Calculated properties

[PET-OMat-S (machine-learned potential)] B2 NiMn (space group Pm-3m), +2% isotropic strain within the (001) plane: cell volume per atom = 12.5 Å3/atom [experiment: unstrained NiMn (Pm-3m): volume = 13.23 Å³/atom (diffraction)]
[PBE] rhombohedral KNbO3: cell volume per atom = 13.5 Å3/atom [experiment: KNbO3 (P4mm): volume = 12.98 Å³/atom (diffraction)]
[PBEsol] LiBiMoO6 (space group Imma): cell volume per atom = 15.8 Å3/atom
[LDA] Sc2ZrAs2S2 (space group Pmmm), +3% isotropic strain within the (010) plane: cell volume per atom = 21.3 Å3/atom
[PBE] ZrPbH3 (space group Cmcm): cell volume per atom = 13.1 Å3/atom
[PBEsol] Pt (space group Fm-3m): cell volume per atom = 15.1 Å3/atom [experiment: volume = 15.09 Å³/atom (diffraction)]
[PET-MAD-S 1.6 (machine-learned potential)] CaZnO2 (space group P3m1): cell volume per atom = 14.5 Å3/atom
[PBE] NaCl-type SnSe: cell volume per atom = 28.3 Å3/atom [experiment: volume = 27.27 Å³/atom (diffraction)]
[LDA] GeBi2Se2Te2 (space group Imm2): cell volume per atom = 29.4 Å3/atom
[EAM (force field)] AlCu (space group R-3m): cell volume per atom = 13.0 Å3/atom [experiment: AlCu (C2/m): volume = 14.03 Å³/atom (diffraction)]
[r2SCAN] delta-WN, +1.5% isotropic strain within the (0001) plane: cell volume per atom = 10.3 Å3/atom [experiment: unstrained WN (P-6m2): volume = 10.23 Å³/atom (diffraction)]
[PET-OMAD-S (machine-learned potential)] HfNb2Mo3N6 (space group P3m1): cell volume per atom = 10.2 Å3/atom